Computed values

SnGe (F-43m), at 1.5 GPa
functional: PET-OMat-S (machine-learned potential)
remark: without LO-TO splitting
maximum zone-center phonon frequency (no LO-TO splitting): 230 cm-1

Ge9Si (Imm2, No. 44)
functional: DFT (PBE)
formation energy: 0.0 eV/atom

CoGa5Lu (P4/mmm, No. 123), uniaxial [001] strain of -1%
functional: DFT-LDA
theoretical energy gap: 0.0 eV
observed: unstrained CoGa5Lu (P4/mmm): band gap = 0 eV (a metal, no gap)

GaO3Sc (R32, No. 155), biaxially strained by +2.4% in the (0001) plane
functional: DFT (PBE)
lattice strain perpendicular to the (0001) planes: -1.984 %

PtS4Sn (P2/m, No. 10)
functional: LDA (VWN)
m_e*: 0.43 m_0

CoFe (Cmmm, No. 65), uniaxial [001] strain of +0.75%
functional: DFT-LDA
average volume per atom: 11 A^3/atom
observed: unstrained CoFe (Pm-3m): volume = 11.66 Å³/atom (diffraction)

MoS3TeW (P2_1/m, No. 11)
functional: vdW-DF-C09
average volume per atom: 19 A^3/atom

InBNAs (Pmm2)
functional: DFT (PBE)
DOS within ~0.2 eV of E_F: 0.271 states/eV per atom
average band velocity magnitude at E_F: 6.611 10⁵ m/s

Al3AsGa2Sb4 (R3m, No. 160)
functional: MACE-MPA-0 (machine-learned potential)
average volume per atom: 29 A^3/atom

Ag2CrO5Si (P4/nmm, No. 129)
functional: PBE+U
formation energy: -1.8 eV/atom

LiAsF6 (R-3), +1.12% shear strain between [11-20] and [1-100]
functional: DFT (PBEsol)
nearest-neighbor distance averaged over all atoms: 1.803 Å
shortest F nearest-neighbour distance: 1.770 Å
distance from fluorine to the furthest atom in its first coordination sphere: 1.771 Å

AlCu2GaO4 (P-3m1, No. 164)
functional: LDA (VWN)
theoretical smallest direct gap: 2.133 eV

InGa3O6 (R3), +3% biaxial strain in the (0001) plane, other dimensions held
functional: GFN1-xTB (tight binding)
energy difference ΔE with respect to the unstrained lattice: 18.25 meV atom⁻¹
average in-plane stress (tensile positive): 8.097 GPa

BrF3 (Cmc21), +2% uniaxial strain along [001]
functional: PBEsol+D3
theoretical smallest direct gap: 2.403 eV

Al2GaN6Sc3 (P3m1, No. 156)
functional: PET-OMat-S (machine-learned potential)
formation energy: -1.3 eV/atom

H3Ru (R-3c, No. 167)
functional: DFT (PBE)
magnetic moment: 0.1 μB per atom

Ba2O9Pb3Sr (Pm, No. 6)
functional: DFT (PBEsol)
DOS within ~0.4 eV of E_F: 0.416 states/eV per atom

CoNbO6Sc2 (C2/m, No. 12)
functional: optB88-vdW
magnetic moment: 0.2 μB per atom

C8Si7Sn (P3m1, No. 156), uniaxial [0001] strain of -3%
functional: GFN1-xTB (tight binding)
theoretical smallest direct gap: 2.696 eV

CaGdCuO4 (I4mm)
functional: DFT (PBEsol)
ρ_calc: 6.586 g cm⁻³
nearest-neighbor distance averaged over all atoms: 2.014 Å
unit-cell edge length a: 3.726 Å
cell length c: 11.80 Å
mean bond length between the Ca site and its 9 nearest neighbours: 2.560 Å

HfSnSr2Te6 (P-3m1, No. 164), P = 3 GPa
functional: DFT (PBE)
DOS within ~0.2 eV of E_F: 0.482 states/eV per atom

molybdenum trisulfide, 2D sheet
functional: DFT (PBEsol)
electron affinity: 5.6 eV

CoMn3 (P4/mmm, No. 123)
functional: DFT (PBEsol)
remark: doubtful
average volume per atom: 11 A^3/atom

lutetium niobate (P-4m2, No. 115), P = 10 GPa
functional: DFT (PBEsol)
theoretical energy gap: 1.3 eV